[GGA-PBEsol] Fe3Al (Fm-3m), -3.6% uniaxial strain along [111]: DOS near E_F (about ±0.2 eV) = 0.926 states/eV per atom, average band velocity magnitude at E_F = 2.218 10⁵ m/s, degree of spin polarisation around E_F = -24.27 %, highest spin magnetic moment among all atomic sites = 2.250 Bohr magnetons, MAE per atom (> 0 for easy axis) = -0.036 meV/atom, uniaxial magnetocrystalline anisotropy constant K_u (positive for easy axis) = -0.517 MJ/m³; vs experimental value: unstrained Fe3Al (Fm-3m): ordered moment 2.14 μB (for Fe, Fe I site), magnetic anisotropy constant -0.008 MJ/m³ (298 K, annealed, fully ordered, 13.9 wt% Al)
[PBEsol+SOC] RbAgRuCl6 (P312): highest spin magnetic moment among all atomic sites = 1.224 Bohr magnetons, max. abs. orbital moment on a single atom = 0.135 Bohr magnetons
[HSE06 hybrid DFT] InBAs2 (P3m1, #156), with the lattice vectors of InBP2: DOS near E_F (about ±0.2 eV) = 0.113 states/eV per atom
[GGA-PBEsol] BaAu2SiS3Se (P1, #1): mean atomic volume = 24.4 Å3/atom
[HSE06 hybrid DFT] W2Ru7Co3 (Pm, #6) (remark: doubtful: the cells may be in different spin or electronic states, so their differences needn't come from the stated change): magnetic moment per atom = 0.47 μB/atom
[r2SCAN meta-GGA] Pd3Ni3Ag2AuSn6 (R3, #146), under biaxial strain of +2% in the (10-10) plane: c-axis length = 16.82 Å, density ρ = 9.730 g/cm³, average distance from each atom to its closest neighbor = 2.673 Å, shortest Ag nearest-neighbour distance = 2.769 Å, longest Ag bond length in the first coordination shell = 3.083 Å, ε_zz (z normal to the (10-10) plane) = -2.007 %
[HSE06 hybrid DFT] Pb3Si5C6Ge2 (P3m1, #156), with the lattice vectors of Sn3Si5C6Ge2: DOS near E_F (about ±0.4 eV) = 0.127 states/eV per atom
[r2SCAN+D3(BJ)] C4H10N2O4 (P212121, #19), at p = 4 GPa: lattice parameter a = 5.353 Å, cell length b = 9.507 Å, c-axis length = 10.90 Å, density ρ = 1.797 g/cm³, average distance from each atom to its closest neighbor = 1.090 Å, shortest C nearest-neighbour distance = 1.087 Å; vs experimental value: C4H10N2O4 (P212121): a = 5.593, b = 9.827, c = 11.808 Å (diffraction, on the paper's own axes)
[MACE-MPA-0 (machine-learned potential)] Ag3AuS2 (R32): lowest optical phonon frequency at Γ (imaginary shown as negative) = 34.73 cm^-1
[GGA-PBEsol] Ti3PbO (Pm-3m): density ρ = 8.269 g/cm³, average distance from each atom to its closest neighbor = 2.270 Å, lattice parameter a = 4.192 Å, ⟨d⟩ from the Pb site to its 12 NNs = 2.964 Å
[mBEEF] C2As2O6S2 (C2/c, #15), at p = 6 GPa (remark: doubtful): m_e* = 2.74 m0
[GGA-PBEsol] Ti2GaC (R3m, #160), +1% axial strain in the [1-100] direction: mean atomic volume = 13.4 Å3/atom
[GGA-PBEsol] BaRuN3 (Pmc21, #26): mean atomic volume = 17.7 Å3/atom
[LAK] TiV2C2 (Immm, #71) (remark: doubtful: it includes the strain energy of another functional's geometry): formation energy = -0.70 eV atom⁻¹
[r2SCAN+rVV10] Pb2GeBr6 (R-3m): bulk modulus = 17 GPa
[HISS] C14H14N4O4 (P-1, #2): calculated VBM–CBM gap = 3.80 eV